Calculated properties

When Bi1 In1 O2 S1 (P4mm) is calculated with r²SCAN, the V/N is 18.4 Å3/atom. When Al1 In2 N4 Sc1 (Amm2) (at p = 15 GPa) is calculated with r²SCAN, the V/N is 12.8 Å3/atom. When TaN (P-62m) is calculated with PET-OMat-S (machine-learned potential), the V/N is 11.6 Å3/atom. Measurements on it find a volume of 11.34 Å³/atom (diffraction). When Be1 Pb1 S2 (C2/m) is calculated with GGA-PBEsol, the V/N is 20.5 Å3/atom. We ran GGA-PBEsol on Ba3 Mg1 N1 (Pm-3m) and found that its V/N is 34.7 Å3/atom. We ran r²SCAN on IrCu7 (Fm-3m) and found that its V/N is 11.9 Å3/atom. When As1 Cu1 Zn1 (P6_3mc) (ε_biax = +0.8% in the (11-20) plane) is calculated with HSE12s, the V/N is 18.4 Å3/atom. We ran PET-OMAD-S (machine-learned potential) on C4 Mo3 Zr3 (C2) and found that its V/N is 13.1 Å3/atom. We ran r²SCAN on bismuth phosphate (BiPO4) (Cmcm) (at p = 2 GPa) and found that its V/N is 13.1 Å3/atom. As measured, BiPO4 (P21/m) at ambient pressure has a volume of 13.44 Å³/atom (diffraction). When zinc selenide (ZnSe) (R3m) is calculated with GGA-PBEsol, the V/N is 22.4 Å3/atom. Measurements on ZnSe (F-43m) find a volume of 22.55 Å³/atom (diffraction). When C1 Ge1 Si6 (Pm) is calculated with PET-OMat-S (machine-learned potential), the V/N is 17.9 Å3/atom. We ran PET-OMat-S (machine-learned potential) on TaPd2 (Immm) (-0.75% uniaxial strain along [001]) and found that its V/N is 15.9 Å3/atom. Experimentally, unstrained TaPd2 (Immm) has a volume of 15.36 Å³/atom (diffraction). When GeCl2 (Pnma) is calculated with r²SCAN+D3(BJ), the V/N is 29.5 Å3/atom. When Hf2NbC3 (P-3m1) is calculated with MS-B86bl, the V/N is 12.0 Å3/atom. We ran HISS on BaSr (Pm-3m) and found that its V/N is 63.0 Å3/atom. When Au1 Pd2 (I4/mmm) is calculated with EAM (force field), the V/N is 15.5 Å3/atom. When Si2 Ta2 Ti1 Zr1 (P4mm) is calculated with r²SCAN, the V/N is 17.4 Å3/atom. We ran HISS on C1 Mg1 Ni1 Rh2 (P4/mmm) (ε_biax = -0.8% in the (110) plane) and found that its V/N is 11.9 Å3/atom. When potassium hexafluoroosmate(V) (KOsF6) (R-3) is calculated with HSE06, the V/N is 16.2 Å3/atom. In experiments on it, the volume is 15.14 Å³/atom (diffraction). We ran GGA-PBEsol on ordered AlP0.5As0.5 (Pmc2_1) and found that its V/N is 21.6 Å3/atom. We ran GGA-PBEsol on As1 K2 Nb1 O6 (Fm-3m) and found that its V/N is 11.4 Å3/atom. When CdP2 (Pna21) (-2.4% biaxial strain in the (001) plane) is calculated with HSE06, the V/N is 22.9 Å3/atom. Experimentally, unstrained CdP2 (Pna21) has a volume of 23.07 Å³/atom (diffraction). We ran r²SCAN+D4 on Al2 B2 Ca1 O7 (R32) (at p = 8 GPa) and found that its V/N is 12.2 Å3/atom. When Cd1 S1 Se3 Sn3 (R3m) is calculated with SevenNet-l3i5 (machine-learned potential), the V/N is 26.4 Å3/atom. We ran r²SCAN+D3(BJ) on Hf1 Se2 Te2 Ti1 (P-3m1) and found that its V/N is 25.9 Å3/atom. When MnFe3Ag2Al6 (I4mm) is calculated with r²SCAN (remark: doubtful), the V/N is 13.8 Å3/atom. We ran PET-OMat-S (machine-learned potential) on Al3 Nb1 Rh2 (P4/mmm) (ε_biax = -2% in the (001) plane) and found that its V/N is 14.4 Å3/atom. We ran HSE12+SOC on Ag2 Au1 Sn1 (P4/mmm) and found that its V/N is 19.0 Å3/atom. We ran PET-OMat-S (machine-learned potential) on As5 Ga6 Sb1 (P-4m2) and found that its V/N is 24.8 Å3/atom. When Al1 C1 Y3 (Pm-3m) is calculated with r²SCAN, the V/N is 23.3 Å3/atom. We ran GGA-PBEsol on HfZrRh2As2 (R3m) and found that its V/N is 18.3 Å3/atom. We ran SOGGA on Ag1 Li1 Mg1 Se4 Ti1 (I-4) and found that its V/N is 24.5 Å3/atom.